1. SnSr2S3F2 (Pnma, No. 62): vdW-DF3-opt2 formation energy per atom -2.32 eV atom⁻¹
2. scheelite-type WPbO4 (I41/a, No. 88), on the r2SCAN structure: AFQMC (remark: in a supercell of 12 atoms, carried to the infinite crystal by the RPA) mean atomic volume 14.9 Å3/atom; vs lab value: volume = 14.91 Å³/atom (diffraction)
3. SbF3 (Ama2, No. 40): DFT-LDA mean atomic volume 14.3 Å3/atom; vs lab value: volume = 16.76 Å³/atom (diffraction)
4. SnVFe2 (Fm-3m, No. 225): r2SCAN meta-GGA crystal cohesive energy 4.25 eV atom⁻¹
5. Cu2O5S (C2/m, No. 12): HSE06 hybrid DFT (remark: in its own antiferromagnetic order) magnetization M 0.00 μ_B/atom; vs lab value: CuS0.5O2.5 (alloy, C2/m): saturation moment per atom = 0.0575 μB (along b, 1.5 K, neutron diffraction)
6. Rb2Zn3Se4O12 (P21/c, No. 14): rev-vdW-DF2 a 14.299 Å, b lattice parameter 6.970 Å, c 14.722 Å, lattice angle β 93.87 deg
7. Co3Nb (P63mc, No. 186): r2SCAN meta-GGA crystal cohesive energy 5.16 eV atom⁻¹
8. beta-CrK2O4: r2SCANh ω_max(Γ) with LO-TO splitting 1012 cm⁻¹
9. LuCd4O10B3 (Cm, No. 8): revPBE mean atomic volume 12.5 Å3/atom; vs lab value: volume = 11.77 Å³/atom (293 K, diffraction)
10. pyrite CoS2: BEEF-vdW, with its ensemble's spread formation energy per atom -0.30 eV atom⁻¹; vs lab value: formation enthalpy = -150.9 kJ/mol (cattierite, 298 K)
11. rock-salt CaS (Fm-3m): r2SCAN+D3 a 5.661 Å; vs lab value: a = 5.697 Å
12. YB6 (Pm-3m, No. 221): vdW-DF2 incompressibility 165 GPa; vs lab value: bulk modulus = 165.9 GPa (cubic CaB6-type, 300 K, synchrotron X-ray diffraction in diamond anvil cell)